DFT results

When TiMoPtAl3 in Amm2 is calculated with HSEsol, the volume is 14.7 Å³ per atom.
We ran PBEsol+U on tetragonal EuFCl in P4/nmm and found that its volume is 19.1 Å³ per atom.
When monoclinic TiNbCN in P21/m is calculated with PBEsol, the volume is 10.2 Å³ per atom.
We ran r2SCAN on BaMg3 in P63/mmc and found that its volume is 34.2 Å³ per atom.
When tetragonal MgCo2B2 in I4/mmm is calculated with LDA, the volume is 9.3 Å³ per atom.
When CrMnAl in I4mm is calculated with HSE06, the volume is 11.6 Å³ per atom.
When orthorhombic SrO3 in Aea2 (at 10 GPa) is calculated with optPBE-vdW, the volume is 13.0 Å³ per atom.
When BeHg3S4 in P-43m is calculated with rSCAN, the volume is 22.5 Å³ per atom.
When orthorhombic Si2Te in Cmcm (at 8 GPa) is calculated with optB88-vdW, the volume is 22.8 Å³ per atom.
We ran PBEsol on BaSrMgB2S6 in Cm and found that its volume is 21.2 Å³ per atom.
We ran PBEsol on tetragonal YAsTe in P4/nmm (at 4.5 GPa) and found that its volume is 22.8 Å³ per atom.
We ran WC on A15 Ti3Ir and found that its volume is 15.3 Å³ per atom. In the lab, it shows a volume of 15.64 Å³/atom (diffraction).
We ran r2SCAN+rVV10 on orthorhombic Zr2CuP in Amm2 and found that its volume is 17.0 Å³ per atom.
When tetragonal CaNiN in P42/mmc is calculated with SevenNet-l3i5 (machine-learned potential), the volume is 14.9 Å³ per atom. In the lab, it shows a volume of 14.98 Å³/atom (diffraction).
When monoclinic SrS2 in C2/c is calculated with PBEsol+D3, the volume is 24.2 Å³ per atom.
We ran B3LYP on hexagonal CsVI3 in P63/mmc (remark: not the ground state) and found that its volume is 45.2 Å³ per atom. In the lab, it shows a volume of 38.72 Å³/atom (diffraction).
When hexagonal NbRuGe in P-6m2 is calculated with r2SCAN, the volume is 15.3 Å³ per atom.
When Y2Sc2AlN5 in R3m (-1% uniaxial strain along [1-100]) is calculated with PET-OMAD-S+D3(BJ) (machine-learned potential), the volume is 11.5 Å³ per atom.
When tetragonal Rb2Po in I4/mmm is calculated with PET-MAD-S 1.6 (machine-learned potential), the volume is 54.7 Å³ per atom.
When cubic Ta2MnRu in Fm-3m is calculated with PET-OMat-S (machine-learned potential), the volume is 15.2 Å³ per atom.
We ran r2SCAN on CaC2-II in C2/c and found that its volume is 16.1 Å³ per atom. Experimentally, CaC2 (P-1) has a volume of 16.32 Å³/atom (diffraction).
When CuAu-ordered GaAlN2 is calculated with PET-OMAD-S (machine-learned potential), the volume is 10.9 Å³ per atom.
When monoclinic LuSbI6 in C2 is calculated with rVV10, the volume is 41.5 Å³ per atom.
When tetragonal TaVIr6Al4 in I4/mmm (-1.2% uniaxial strain along [001]) is calculated with r2SCAN, the volume is 13.8 Å³ per atom.
When trigonal Nb2Ru in P-3m1 is calculated with r2SCAN+D3(BJ), the volume is 16.1 Å³ per atom.
We ran PBEsol on monoclinic Pb2Zn2SeSTe2 in Pm and found that its volume is 27.8 Å³ per atom.
We ran BLYP on monoclinic Na2In3BrCl4 in C2/m and found that its volume is 31.7 Å³ per atom.
We ran PET-MAD-S 1.6+D3(BJ) (machine-learned potential) on rhombohedral Ba2AgP in R3m and found that its volume is 37.3 Å³ per atom.
When tetragonal Ag2ScInS4 in I-4 is calculated with r2SCAN, the volume is 24.4 Å³ per atom.
We ran HSE06+D3 on SiSe2 in Ibam and found that its volume is 30.0 Å³ per atom. Experimentally, it has a volume of 28.28 Å³/atom (diffraction).
When orthorhombic Nb3Mo5 in Fmmm is calculated with HSE06, the volume is 16.1 Å³ per atom.
When tetragonal Mg2ZnN2 in I4/mmm (-2% uniaxial strain along [100]) is calculated with PET-OMAD-S (machine-learned potential), the volume is 11.7 Å³ per atom.